Benchmark for quaternary Heusler MnFeNiGa (F-43m)

Net moment: calculated: r2SCAN 0.988 μB/atom | expt.: 0.8625 μB (saturation moment per atom, 5 K, SQUID magnetometry)